DFT results

ZnAlInSe4 in I-4 by mBJ => electron effective mass m* 0.24 mₑ
As2CLi2 in I4/mmm, #139 by WC (remark: doubtful) => harmonic mean of the directional hole effective masses 0.211 mₑ
2H-CSi in P63mc, #186, under 3 GPa by GFN1-xTB (tight binding) => computed direct band gap 4.237 eV [expt.: CSi (cubic, F-43m) at ambient pressure: smallest direct gap = 6.0 eV (300 K)]
fluorite-type CoSi2 in Fm-3m, at 10 GPa by DFT-PBEsol => lowest optical phonon frequency at Γ (imaginary shown as negative) 372.1 1/cm, λep 0.350, electronic MFP λe (T = 300 K) 12.23 nm
AlB2-type NbB2 in P6/mmm by PET-OMAD-S (machine-learned potential) => elastic stiffness c44 219.6 GPa, highest Γ-point phonon frequency of the simulation cell 764.6 1/cm, Poisson's ratio (Voigt–Reuss–Hill average) 0.207, speed of sound (longitudinal, polycrystalline) 8.462 km s⁻¹, polycrystalline shear wave velocity 5.145 km s⁻¹, θD^el 810.2 K [expt.: Debye temperature = 720 K (300 K)]
C2MoNZr2 in P3m1, #156 by PET-OMAD-S (machine-learned potential) => compression modulus 256 GPa
Zn4Se3O in P-43m by DFT-PBEsol => directionally averaged lattice thermal conductivity κL at 300 K 7.274 W m-1 K-1, direction-averaged lattice contribution to the thermal conductivity at 300 K with every element isotopically pure 7.526 W m-1 K-1
wurtzite OZn, ε_biax = -0.75% in the (0001) plane by GW (G0W0@PBE) => computed electronic band gap 2.0 eV [expt.: unstrained OZn (hexagonal, P63mc): band gap = 3.3 eV]
Al3BP4 in P-43m, #215 by DFT-PBE => volume 18 A^3/atom
Al2BaSi2 in I4/mmm, #139 by DFT (LDA) => density of states N(E) averaged over approximately EF ± 0.2 eV 0.255 states/eV per atom
half-Heusler BiCuMg in F-43m, #216 by DFT-PBEsol => crystallographic density Dx 7.749 g/cm³, mean distance to the closest neighbouring atom 2.744 Å, lattice parameter a 6.337 Å, average of the 8 shortest interatomic distances from the Cu site 2.744 Å [expt.: a = 6.256 Å (cubic fluorite-like)]
InBP2 in R-3m by DFT-PBE (remark: without LO-TO splitting) => highest-frequency Γ mode without LO–TO splitting 396 1/cm
LiNbO2 in P63/mmc by DFT-PBEsol => lowest optical phonon frequency at Γ (imaginary shown as negative) 70.31 1/cm
MgCu2-type Zn2Zr, ε_[001] = -1%, uniaxial by DFT (r2SCAN) (remark: doubtful) => basal-plane ρe-ph at 300 K 87.41 micro-ohm cm, c-axis resistivity due to electron-phonon scattering at 300 K 95.30 micro-ohm cm, electronic MFP λe (T = 300 K) 1.450 nm
InAl2N3 in P3m1, -1.5% biaxial strain in the (0001) plane by hybrid DFT (HSE06) => computed electronic band gap 2.3 eV
CaF2-type NiSi2 by DFT-PBEsol => lattice parameter a 5.395 Å, crystallographic density Dx 4.858 g/cm³, mean distance to the closest neighbouring atom 2.336 Å, Ni–neighbour distance averaged over the 8 closest atoms 2.336 Å [expt.: a = 5.406 Å (cubic Fm-3m, diffraction), density = 4.8 g/cm³ (300 K)]